We ran PBE+U on Li3Co4BiO8 (C2/m, monoclinic) and found that its largest atomic spin magnetic moment is 2.710 μ_B.

We ran PET-MAD-S 1.6 (machine-learned potential) on TiS (P63/mmc) and found that its cell volume per atom is 14.9 Å³/atom. Experiment gives it a volume of 15.18 Å³/atom (diffraction).

We ran PBE0 on W2MoSi6 (C222) (-1% biaxial strain in the (001) plane) and found that its calculated E_g (direct) is 1.845 eV.

When In3P2Sb (I-4m2, tetragonal) is calculated with DFT (PBEsol), the wavenumber of the lowest-lying optical phonon at the Brillouin zone centre (negative if imaginary) is 40.26 1/cm.